Simulation summary

[DFT-r2SCAN] tetragonal tungsten(VI) oxide (P4/ncc), under uniaxial strain of -1.5% in the [001] direction (remark: doubtful: the cell's symmetry or starting geometry may have kept it from a lower structure): theoretical smallest direct gap = 0.925 eV; vs lab value: unstrained WO3 (P21/c): smallest direct gap 3.5 eV (direct optical gap, photoelectrochemical)
[DFT-HSE06] B1 indium nitride, under 1 GPa: theoretical smallest direct gap = 2.043 eV; vs lab value: InN (P63mc) at ambient pressure: band gap 0.7 eV (300 K, direct)
[TPSS] cubic BeHg3S4 (P-43m): theoretical smallest direct gap = 0.657 eV
[DFT-HSE06] orthorhombic SrO2 (strontium peroxide) (Pnma), ε_biax = +1.6% in the (001) plane, all other strains zero: theoretical smallest direct gap = 4.704 eV, median energy of the optical transitions = 11.51 eV
[DFT-HSE06] hexagonal BaAl2Ga2O7 (P63/m), under 4.5 GPa: theoretical smallest direct gap = 6.027 eV, hole mass (harmonic mean over directions) = 2.122 m_e
[DFT-HSE06] CdZnO2 (P3m1), +1% uniaxial strain along [1-100], other dimensions held: theoretical smallest direct gap = 1.295 eV
[rev-vdW-DF2] AuF3 (C2/m) (remark: doubtful: it relaxed to a cell whose proportions differ from the given one's by over 8%): theoretical smallest direct gap = 1.376 eV
[r²SCAN+D4] monoclinic KLi2Ag3O6 (C2/m): theoretical smallest direct gap = 0.820 eV
[PBE0] HfGeO4 (P-4m2): theoretical smallest direct gap = 3.316 eV
[DFT-PBEsol] orthorhombic TlPbI3 (thallium lead iodide) (Cmcm), (001) plane strained biaxially by +1.2%: theoretical smallest direct gap = 1.925 eV; vs lab value: unstrained TlPbI3 (Cmcm): band gap 2.3 eV
[DFT-HSE06] orthorhombic KLaHf2O6 (Amm2): theoretical smallest direct gap = 5.386 eV
[M05-2X] tetragonal AuAlS2 (P42/m): theoretical smallest direct gap = 6.946 eV
[DFT-HSE06] rhombohedral Cs3K2AuBi2 (R-3m), strained +5.4% in shear between [0001] and [11-20]: theoretical smallest direct gap = 1.353 eV
[PBEsol+D3(BJ)] cubic NaAg2AlCl6 (Fm-3m): theoretical smallest direct gap = 1.655 eV
[DFT-HSE06] monoclinic Pb4SSe2Te (C2/m), (001) plane strained biaxially by -0.75%: theoretical smallest direct gap = 0.772 eV
[DFT-HSE06] rhombohedral W7O6F30 (R-3), using the Te7O6F30 cell parameters: theoretical smallest direct gap = 4.619 eV
[DFT-HSE06] monoclinic YLuGe2O7 (C2): theoretical smallest direct gap = 5.749 eV
[DFT-r2SCAN] orthorhombic Ca3SiO (Imma), under uniaxial strain of +0.5% in the [010] direction: theoretical smallest direct gap = 0.304 eV; vs lab value: unstrained Ca3SiO (Imma): band gap 0.87 eV (powder, diffuse reflectance)
[revPBE0] monoclinic ScSb3Se4Te2 (Cm), under uniaxial strain of -3% in the [010] direction: theoretical smallest direct gap = 1.915 eV
[DFT-HSE06] LiAgC2 (P-6m2), +3% biaxial strain in the (0001) plane, other dimensions held: theoretical smallest direct gap = 3.526 eV, hole mass (harmonic mean over directions) = 1.335 m_e, energy relative to the unstrained cell = 4.124 meV/atom, mean in-plane stress, positive in tension = 1.359 GPa
[MS-PBEl] C6Al2Cl10N2S4 (P-1): theoretical smallest direct gap = 0.971 eV
[DFT-PBEsol] hexagonal K2ZrF6 (potassium fluorozirconate) (P-62m): theoretical smallest direct gap = 6.826 eV
[HSE06@PBE] tetragonal ZnGaAlS4 (I-4): theoretical smallest direct gap = 4.014 eV
[DFT-HSE06] Cs2Li4UO6 (P-3m1): theoretical smallest direct gap = 4.193 eV, hole mass (harmonic mean over directions) = 1.418 m_e
[DFT-PBEsol] rhombohedral Pb4Sn4SeTe7 (R3m), under 3 GPa (remark: doubtful: the gap is so narrow that the bands may be crossed or inverted): theoretical smallest direct gap = 0.144 eV
[optB88-vdW] rhombohedral InGa2BN4 (R3m): theoretical smallest direct gap = 0.846 eV
[DFT-HSE06] rhombohedral SbAuF6 (R-3): theoretical smallest direct gap = 1.897 eV
[DFT-r2SCAN] LaSeBr (Pnma), on the lattice of LaSeCl: theoretical smallest direct gap = 1.459 eV
[rVV10] rhombohedral CsCoS2 (R3m): theoretical smallest direct gap = 0.896 eV
[DD-r²SCANH] tetragonal Ba2Sr4TiO8 (I4/mmm): theoretical smallest direct gap = 4.837 eV, median energy of the optical transitions = 10.87 eV
[HISS] triclinic C4H5BrN2O (P-1), under 2 GPa: theoretical smallest direct gap = 5.263 eV
[GAM] triclinic C18H4I4N4S4 (P-1): theoretical smallest direct gap = 1.507 eV